Simulation summary

1. K3SbS4 (space group I-43m, #217): DFT (PBE) volume 30.4 Å³ per atom; vs observed: K3SbS4 (Cmc21): volume 29.12 Å³/atom (diffraction)
2. Cs2PdBr4Cl2 (space group I4/mmm, #139): r2SCAN+rVV10 volume 31.5 Å³ per atom
3. Mn3N2 (space group I4/mmm, #139), spin-paired calculation: DFT (PBE) volume 8.7 Å³ per atom
4. BaBeSbH (space group P3m1, #156): DFT (PBE) volume 21.4 Å³ per atom
5. CaHgBi (space group P6_3mc, #186): r2SCAN meta-GGA volume 30.6 Å³ per atom
6. KCoFe3O7 (space group P3, #143): r2SCAN+U volume 13.0 Å³ per atom
7. Mn3ZnC (space group Pm-3m): r2SCAN meta-GGA volume 12.5 Å³ per atom
8. Sm7Rh3 (space group P6_3mc, #186): DFT (PBE) volume 27.4 Å³ per atom
9. Cu2GeSe3 (space group Cc): DFT (PBE) volume 22.3 Å³ per atom; vs observed: volume 21.48 Å³/atom (293 K, diffraction)
10. LiGeBO4 (space group I-4, #82): DFT (PBEsol) volume 10.0 Å³ per atom; vs observed: volume 9.99 Å³/atom (diffraction)
11. Mn2Pt2SbTe (space group P-4m2, #115): r2SCAN meta-GGA volume 20.5 Å³ per atom
12. CuAsSe (space group Cmc2_1, #36): r2SCAN+rVV10 volume 21.1 Å³ per atom; vs observed: CuAsSe (Pbcn): volume 21.29 Å³/atom (diffraction)